formula, space group, system, method, remark, specific surface energy [J/m2], lab value
tetragonal CoNiSi2, "P4/mmm, #123", "(110) surface plane, 9.8 Å slab", PBE, doubtful: it includes the strain energy of another functional's geometry, 0.7, -
Cd, Fm-3m, "(111) surface, 12.6 Å film", PBE, doubtful: it includes the strain energy of another functional's geometry, 0.2, Cd (phase not stated): mean surface energy = 0.67 J/m² (573 K)
molybdenum (Mo), -, "(110) surface plane, 20.1 Å slab", CHGNet 0.3.0 (machine-learned potential), -, 1.9, Mo (Im-3m): mean surface energy = 3 J/m²
LiMoC2, R-3m, "(11-20) surface, 9.2 Å film", PET-OMAD-S (machine-learned potential), -, 1.4, -